Ta2O5 (space group Cmmm) (+2% biaxial strain in the (100) plane) was studied in optB88-vdW, where its strain energy per atom equals 16.65 meV/atom and its direction-averaged in-plane stress σip (positive for tension) equals 9.017 GPa.

B20 cobalt monosilicide (space group P213) (fixed CoGe cell) was studied in GGA-PBEsol (remark: without LO-TO splitting), where its ω_max(Γ) equals 366 1/cm. Experimentally, unstrained CoSi (B20 cubic, P213) has a highest zone-centre phonon of 423.4 cm⁻¹ (single crystal, 40 K, inelastic neutron scattering).

Hf2ZrTiO8 (space group P-42m) was studied in GGA-PBEsol, where its calculated smallest direct gap equals 3.370 eV.

Within r2SCAN+rVV10, hexagonal Cu2PBr (space group P-6m2) (at 6 GPa) is found to have a density of states within about 0.4 eV of the Fermi energy of 0.303 states/eV per atom.

cubic tin nitride (space group I-43d) was studied in revPBE+D3(BJ), where its calculated bandgap energy equals 0.56 eV. In the lab, Sn3N4 (Fd-3m) shows a band gap of 1.6 eV (powder, soft X-ray absorption and emission spectroscopy).

hexagonal Bi3Ba5 (space group P63/mcm) (ε = +2% along [1-100], all other strain components zero) was studied in GGA-PBEsol, where its calculated bandgap energy equals 0.00 eV.

MgZn2O3 (space group P3m1) (P3m1 order with 33% unlike pairs) was studied in PBE+D3, where its V/N equals 12.1 A^3/atom.

hexagonal magnesium sulfide (space group P63mc) was studied in GGA-PBE (remark: without LO-TO splitting), where its ω_max(Γ) equals 389 1/cm. In the lab, MgS (Fm-3m) shows a highest zone-centre phonon of 240 cm⁻¹ (infrared spectroscopy).

Within mBJ, monoclinic zinc tungstate (space group P2/c) (ε_biax = +2% in the (100) plane) is found to have a calculated bandgap energy of 3.88 eV.

Within MACE-MPA-0 (machine-learned potential), Pb2ZrTiO6 (space group Pmm2) (+0.5% biaxial strain in the (010) plane) (remark: doubtful: it relaxed to a cell whose proportions differ from the given one's by over 8%) is found to have a strain energy per atom of 0.266 meV/atom and a direction-averaged in-plane stress σip (positive for tension) of 0.568 GPa.

tetragonal PbZrBa2O6 (space group P4/mmm) was studied in GGA-PBE, where its calculated bandgap energy equals 0.63 eV.

trigonal SnCuAg2 (space group P3m1) (at 2.5 GPa) was studied in GGA-PBEsol (remark: doubtful), where its ⟨vF⟩ equals 9.324 10⁵ m/s.

inverse perovskite Ba3PbO (space group Pm-3m) was studied in rSCAN (remark: doubtful), where its Hill shear modulus equals 26.01 GPa, its Hill Young's modulus EH equals 63.61 GPa, its elastic stiffness constant C11 equals 72.46 GPa, its elastic stiffness constant C12 equals 21.15 GPa, its elastic stiffness constant C44 equals 26.24 GPa and its Poisson's ratio (Voigt–Reuss–Hill average) equals 0.223.

Cu3Au-type Rh3Hf (at 4 GPa) was studied in r²SCAN, where its calculated bandgap energy equals 0.00 eV. Experimentally, Rh3Hf (Cu3Au type, Pm-3m) at ambient pressure has a band gap of 0 eV (a metal, no gap).

Within GGA-PBEsol, MgSn2O3 (space group P21/m) is found to have a formation enthalpy of -1.69 eV per atom.

Within GGA-PBE, HfZrNbN3 (space group P3m1) is found to have a V/N of 11.6 A^3/atom.

cubic WBaF6 (space group Fm-3m) was studied in SCAN, where its formation enthalpy equals -3.01 eV per atom.

Within r2SCAN+SOC, rock-salt GaN (space group Fm-3m) is found to have a calculated bandgap energy of 1.11 eV. In experiments on GaN (P63mc), the band gap is 3.5 eV (bulk).

monoclinic Ta2SnMnO8 (space group C2/m) (ferromagnetically ordered) was studied in LDA+U, where its maximum spin magnetic moment on a single atom equals 4.470 Bohr magnetons.

Within PBEsol+D3(BJ), rhombohedral phosphorus triiodide (space group R-3) (remark: doubtful) is found to have an average electron effective mass of 1.42 m_0.

orthorhombic Zr2HfSiO8 (space group Pmm2) was studied in GGA-PBEsol, where its formation enthalpy equals -3.06 eV per atom.

Within GGA-PBEsol, monoclinic SnAuAg2 (space group Pm) is found to have a formation enthalpy of -0.08 eV per atom.

Within GFN1-xTB (tight binding), rhombohedral GaInPAs (space group R3m) (remark: without LO-TO splitting) is found to have an ω_max(Γ) of 318 1/cm.

Within DFT-LDA, trigonal ordered Ga0.75Al0.25As (space group P3m1) is found to have a V/N of 22.2 A^3/atom.